How well do first-principles methods describe BiF5 (I4/m)?

Volume. Experiment gives 15.26 Å³/atom (diffraction). Calculations give 15.74 Å³/atom with PBE+D3, 18.28 Å³/atom with hybrid DFT (HSE06), 14.97 Å³/atom with DFT (r2SCAN), 15.46 Å³/atom with rev-vdW-DF2, 15.79 Å³/atom with CHGNet 0.3.0+D3(BJ) (machine-learned potential), 15.67 Å³/atom with PET-OMat-S+D3(BJ) (machine-learned potential), 14.45 Å³/atom with r²SCAN+D3(BJ), 14.05 Å³/atom with r²SCAN+rVV10, 14.47 Å³/atom with r²SCAN+D4, 15.62 Å³/atom with PBE+D3(BJ) and 15.91 Å³/atom with SevenNet-0+D3(BJ) (machine-learned potential).

Density. Measurements give 5.4 g/cm³ (tetragonal). Calculations give 5.62 g/cm³ with DFT (r2SCAN), 5.44 g/cm³ with rev-vdW-DF2, 5.81 g/cm³ with r²SCAN+D4, 4.6 g/cm³ with hybrid DFT (HSE06), 5.99 g/cm³ with r²SCAN+rVV10 and 5.228 g/cm³ with PBE+D3(BJ).

Lattice constant c. Experiment gives 4.23 Å (tetragonal). Calculations give 4.336 Å with PBE+D3(BJ).

Lattice constant a. In the lab it is 6.581 Å (diffraction). Calculations give 6.63 Å with PBE+D3(BJ).

Highest zone-center phonon (calculated without LO-TO splitting). In the lab it is 618 cm⁻¹ (powder, 293 K, infrared spectroscopy). Calculations give 559.5 cm⁻¹ with PBE+D3(BJ), 621 cm⁻¹ with hybrid DFT (HSE06), 598 cm⁻¹ with r²SCAN+rVV10 and 598.3 cm⁻¹ with r²SCAN+D3(BJ).